First-principles data

| formula | symmetry | case | observed | functional | remark | result |
|---|---|---|---|---|---|---|
| InNi3Mg4 | P4/mmm, tetragonal | - | - | r²SCAN | - | enthalpy of formation -0.09 eV atom⁻¹ |
| SnW3Ta2 | Cmmm, orthorhombic | - | - | r²SCAN | - | mean density of states in a window of roughly ±0.2 eV centred on EF 0.539 states/eV per atom |
| BeCuSe2 | I-42d, tetragonal | - | - | HSE06 | - | mean density of states in a window of roughly ±0.2 eV centred on EF 0.515 states/eV per atom |
| chalcopyrite CdSiP2 | - | +1.5% biaxial strain parallel to (001) | unstrained CdSiP2 (chalcopyrite, I-42d): band gap = 2.21 eV | PBEsol | - | calculated electronic band gap 1.10 eV |
| Ti5WRu4 | P4/mmm | - | - | MACE-MPA-0 (machine-learned potential) | - | enthalpy of formation -0.61 eV atom⁻¹ |
| Co6VGe | P4/mmm, tetragonal | -1.5% biaxial strain parallel to (001) | - | LDA | - | net magnetic moment μ 0.42 μB/atom |
| Hg2Zn3MgS2Se4 | Cm, monoclinic | - | - | HSE06 | - | calculated smallest direct gap 1.499 eV |
| GaInNb6 | Pm-3, cubic | +2.4% uniaxial strain parallel to [111] | - | PET-OMAD-S (machine-learned potential) | - | elastic strain energy 2.586 meV/atom; tension-positive uniaxial stress 1.969 GPa |
| Al2ZnO4 | Cmcm, orthorhombic | - | Al2ZnO4 (cubic, Fd-3m): formation enthalpy = -2067 kJ/mol | rSCAN | doubtful: it includes the strain energy of another functional's geometry | enthalpy of formation -2.72 eV atom⁻¹ |
| KSiN5O2 | P21/c, monoclinic | - | - | PBEsol | - | avg. NN distance at the Si site (3 neighbors) 1.784 Å |
| δ′-Ti2N | - | uniaxial ε_[001] = +2.4%, ε⊥ = 0 | - | r²SCAN | - | mean density of states in a window of roughly ±0.2 eV centred on EF 0.408 states/eV per atom; elastic strain energy 6.447 meV/atom; tension-positive uniaxial stress 7.125 GPa |
| IrV9 | C2/m, monoclinic | - | - | SG4 | - | enthalpy of formation -0.23 eV atom⁻¹ |
| Ga2AgTa | P4/mmm, tetragonal | - | - | PBEsol | - | elastic constant C13 116.6 GPa; elastic constant C33 215.3 GPa; elastic constant C44 61.19 GPa; νH 0.330; aggregate compressional wave velocity VP 4.513 km/s; transverse sound velocity vt of the polycrystalline aggregate 2.276 km/s |
| CsAuF4 | P4/mmm | - | - | SevenNet-0 (machine-learned potential) | - | average volume per atom 21.3 Å^3/atom |
| LaGaAsBi | C2221 | - | - | HSE06 | doubtful: it includes the strain energy of another functional's geometry | enthalpy of formation -0.84 eV atom⁻¹ |
| Cu3AsSe4 | I-42m, tetragonal | +0.5% biaxial strain parallel to (110) | - | PBEsol | - | mean density of states in a window of roughly ±0.2 eV centred on EF 0.341 states/eV per atom; elastic strain energy 0.203 meV/atom; average in-plane stress (tensile positive) 0.521 GPa |
| BNH2 | P43212, tetragonal | pressure: 1.5 GPa | BNH2 (P43212) at ambient pressure: volume = 10.14 Å³/atom (diffraction) | r2SCAN+D3(BJ) | - | average volume per atom 8.2 Å^3/atom |
| W2Mo2S7Te | P3m1, trigonal | +1.6% uniaxial strain parallel to [11-20] | - | r2SCAN+D3(BJ) | doubtful: the gap is so narrow that the bands may be inverted | harmonic mean of the directional hole effective masses 1.063 m_e |
| Bi2GaS4I | C2/m | on the lattice of Bi2InS4I | - | r²SCAN | - | electron band mass 0.47 m_e |
| InFe4Ti | F-43m, cubic | - | - | LDA | doubtful | bulk modulus 205 GPa |
| FeBaTeO6 | P312, trigonal | - | - | rSCAN | doubtful | electron band mass 3.38 m_e |
| hexagonal GeSb4Te7 | P-3m1, trigonal | +4.5% shear, axes [11-20] and [1-100] | - | HSE06 | - | calculated smallest direct gap 0.342 eV |
| HfScIr2 | P42/mmc | - | - | r2SCAN+rVV10 | - | average volume per atom 16.9 Å^3/atom |
| HfSc2BaO6 | P4/mmm, tetragonal | - | - | r²SCAN | - | crystallographic density Dx 6.467 g/cm3; average nearest-neighbor distance ⟨dNN⟩ 2.138 Å; lattice parameter a 3.975 Å; lattice parameter c 8.153 Å; avg. NN distance at the Ba site (4 neighbors) 2.811 Å |
| Ge3Se4 | C2/m, monoclinic | - | - | r²SCAN | - | mean density of states in a window of roughly ±0.2 eV centred on EF 0.345 states/eV per atom |
| AlGaS2 | P-6m2, hexagonal | - | - | rev-vdW-DF2 | - | harmonic mean of the directional hole effective masses 0.488 m_e; isotropic shear modulus μ (Hill approximation) 21.72 GPa; E_Hill 53.96 GPa; elastic constant C11 111.2 GPa; elastic constant C12 29.74 GPa |
| PbInSb | P63mc, hexagonal | (0001)-plane biaxial strain: +3%, cell clamped out of plane | - | PBEsol | - | elastic strain energy 13.53 meV/atom; average in-plane stress (tensile positive) 2.143 GPa |
| Bi3Ba6N2 | I4/mmm, tetragonal | -1% uniaxial strain parallel to [110] | - | r²SCAN | - | mean density of states in a window of roughly ±0.4 eV centred on EF 1.184 states/eV per atom; elastic strain energy 0.417 meV/atom; tension-positive uniaxial stress -0.426 GPa |
| DyLi2Pb | Fm-3m | on the lattice of DyPd2Pb | - | PBEsol | - | elastic constant C44 35.45 GPa; maximum atom-resolved spin moment 4.517 μB; νH 0.203; aggregate compressional wave velocity VP 3.304 km/s; transverse sound velocity vt of the polycrystalline aggregate 2.017 km/s; Debye temperature from elastic wave velocities 246.5 K |
| Pb2HgS3 | Immm | - | - | MACE-MPA-0 (machine-learned potential) | without LO-TO splitting | ω_max(Γ) 215 cm^-1 |
| NpPd2Si2 | I4/mmm | +1.2% biaxial strain in the (110) plane | - | PBEsol+SOC | not the ground state | calculated electronic band gap 0.00 eV |
| stannite ZnCu2GeSe4 | I-42m, tetragonal | - | - | PET-OMat-S (machine-learned potential) | - | enthalpy of formation -0.36 eV atom⁻¹ |